C5H11Cl2NO2PtS (P1): theory against experiment

Volume. Calculations give 10.68 Å³/atom with r2SCAN+rVV10. Experiment gives 11.08 Å³/atom (130 K, diffraction).